DFT-r2SCAN run on SrY5In6 in Immm finished: interband ε2 (3 eV) = 11, interband ε2 (5 eV) = 5.6
DFT-r2SCAN run on CeHf3N4 in R-3m finished: electrons per atom (filled shells, Ce 5d) = 2.0, band centre from the Fermi level (filled shells, Ce 5d) = -3.03 eV, electrons per atom (filled shells, Ce 4f) = 1.1, band centre from the Fermi level (filled shells, Ce 4f) = -1.06 eV, electrons per atom (filled shells, Hf 5d) = 2.3, band centre from the Fermi level (filled shells, Hf 5d) = -4.73 eV
r2SCAN+rVV10 run on EuZn2Sb2 in P-3m1 finished: site moments (Eu) = 6.88 μB
DFT-r2SCAN run on Zr2Al3 in Fdd2 finished: colour CIELAB (L*) = 76, colour CIELAB (a*) = 2, colour CIELAB (b*) = 1, colour CIELAB (C*) = 2
DFT-r2SCAN run on GeTa2O6 in Cc finished: electron density of states mass = 8.2 m_e, effective density of conduction states at 300 K = 5.9e+20 per cm³, distance to the next conduction band = 0.11 eV, hole mass = 2.4 m_e, hole density of states mass = 4.3 m_e, effective density of valence states at 300 K = 2.3e+20 per cm³
r2SCAN+rVV10 run on black phosphorus finished: sunlight absorbed by an opaque piece = 66 %, daylight through a 10 nm film = 48 %, width of hyperbolic range = 0.00 eV, mean interband ε2 from 800 to 2500 nm = 1.5
DFT-r2SCAN run on BiCa3Pd8 in R3m, rhombohedral finished: permittivity at 633 nm (ε1) = -4.8, permittivity at 633 nm (ε2) = 19
DFT-r2SCAN run on L10 MnPd finished: volume = 14.7 Å³ per atom; vs expt.: volume = 14.84 Å³/atom (diffraction)
r2SCAN with spin–orbit coupling run on H9Li15N8 in Pc, monoclinic finished: r2SCAN gap with the coupling = 3.10 eV
DFT-r2SCAN run on In3NbTi4 in I4/mmm, tetragonal finished: unscreened plasma energy of free electrons = 1.98 eV, least unscreened plasma energy over polarisations = 1.57 eV, lowest plasmon = 14.63 eV, sunlight absorbed by an opaque piece = 43 %, daylight through a 10 nm film = 19 %, width of hyperbolic range = 0.00 eV
DFT-r2SCAN run on In8La2Pt in P4/mmm, tetragonal finished: elastic constant (C11) = 117 GPa, elastic constant (C12) = 36.9 GPa, elastic constant (C13) = 41.6 GPa, elastic constant (C33) = 109 GPa, elastic constant (C44) = 31.5 GPa, elastic constant (C66) = 33.8 GPa
DFT-r2SCAN run on Al2Au2CaZn in P-3m1, trigonal finished: states at the Fermi level = 0.27 per eV per atom
DFT-r2SCAN run on In3Na3O8Rh in R-3m, rhombohedral finished: field gradient Vzz (Na) = -0.64 ×10²¹ V/m², field gradient's asymmetry (Na) = 0.17, quadrupole coupling size (Na) = 1.62 MHz, highest NQR line (Na) = 0.812 MHz, field gradient Vzz (In) = 8.29 ×10²¹ V/m², field gradient's asymmetry (In) = 0.18
DFT-r2SCAN run on MnTi3 in Cmcm, orthorhombic finished: magnetisation = 0.21 T, spin polarisation at Fermi level = 68 %
DFT-r2SCAN run on Fe6Ge6Y in P6/mmm, hexagonal finished: shear modulus = 82.2 GPa, Young's modulus = 203 GPa, Poisson ratio = 0.24, density = 7.68 g/cm³, hydrostatic bulk modulus = 127 GPa, universal anisotropy index = 0.31
DFT-r2SCAN run on Ga3In2Zn2 in C2/m, monoclinic finished: states at the Fermi level = 0.34 per eV per atom
DFT-r2SCAN run on CoLa4Mg in C2/c, monoclinic finished: states at the Fermi level = 0.95 per eV per atom
DFT-HSE06 run on K2Mo2O5(C2O4)2·2H2O in P21/c, monoclinic finished: computed band gap = 4.16 eV
DFT-r2SCAN run on Pd2PtTe4 in C2/m finished: absorption of a small sphere in water (400 to 700 nm) = 24 μm²/μm³, absorption of a small sphere in water (700 to 1350 nm) = 3.7 μm²/μm³
r2SCAN+rVV10 run on C10H11MnO3 in P21/m finished: field gradient Vzz (Mn) = -5.43 ×10²¹ V/m², field gradient's asymmetry (Mn) = 0.81, quadrupole coupling size (Mn) = 43.3 MHz, highest NQR line (Mn) = 11.8 MHz
DFT-r2SCAN run on Cl2CsF8Li in C2/m, monoclinic finished: nearest neighbours (Cl–F) = 1.80 Å, nearest neighbours (Li–F) = 1.97 Å, nearest neighbours (Cs–F) = 2.99 Å
DFT-r2SCAN run on Na5Gd4Si4O16F in I-4 finished: electron density of states mass = 48 m_e, effective density of conduction states at 300 K = 8.4e+21 per cm³, distance to the next conduction band of its spin = 0.00 eV, hole mass = 12 m_e, hole density of states mass = 13 m_e, effective density of valence states at 300 K = 1.1e+21 per cm³
DFT-r2SCAN run on Al2Fe9La in P4/mbm, tetragonal finished: formation energy = -0.02 eV per atom
DFT-r2SCAN run on YScRhCu in F-43m finished: volume = 18.6 Å³ per atom